Computed values

1. orthorhombic FeCoPdNi (Pmmm): GGA-PBEsol N(E) within ~0.2 eV of EF 0.744 states/eV per atom, spin polarization near the Fermi level -58.17 %, largest atomic spin magnetic moment 2.851 Bohr magnetons
2. Sc3InAlN5 (I4mm), +3% biaxial strain in the (110) plane: GGA-PBEsol volume 11.5 Å³/atom
3. orthorhombic MnCoPtNi (Pmm2), (100) in-plane biaxial strain of -0.5%: GGA-PBEsol length of lattice vector a 2.650 angstrom, b 3.562 angstrom, c-axis length 5.160 angstrom, density ρ 12.53 g/cc, average nearest-neighbour interatomic distance 2.464 angstrom, smallest first-neighbour distance of nickel 2.508 angstrom
4. monoclinic TiWAl6 (C2/m), uniaxial strain ε = -1.5% along [010]: PET-MAD-S 1.6 (machine-learned potential) volume 15.1 Å³/atom
5. rhombohedral ordered FeSn0.25Si0.75 (R3): PET-OMat-S (machine-learned potential) C44 87.63 GPa
6. cubic LiI (Fm-3m): GW (G0W0@LDA) calculated min. direct gap 6.166 eV; vs measured: band gap 6.4 eV
7. L12 VPt3, (111) in-plane biaxial strain of -1.5%: MEAM (force field) volume 14.2 Å³/atom; vs measured: unstrained VPt3 (Pm-3m): volume 14.59 Å³/atom (diffraction)
8. rhombohedral ScYAlInO6 (R3): GGA-PBE density ρ 4.685 g/cc, average nearest-neighbour interatomic distance 2.027 angstrom, length of lattice vector a 5.436 angstrom, c-axis length 15.44 angstrom, average nearest-neighbor distance at the 6-coordinate Y site 2.264 angstrom
9. rhombohedral CsCdCl3 (R3m), in the unit cell of CsGeCl3: GGA-PBEsol compression modulus 29 GPa
10. trigonal VSnTe4 (P-3m1): MACE-MPA-0 (machine-learned potential) (remark: doubtful: it includes the strain energy of another functional's geometry) formation enthalpy -0.15 eV/atom
11. trigonal Ga2CS (P3m1): LDA lowest q = 0 optical phonon frequency ν_opt (minus sign if imaginary) 101.3 1/cm
12. SrCo2As4 (Fddd): GGA-PBE volume 20.7 Å³/atom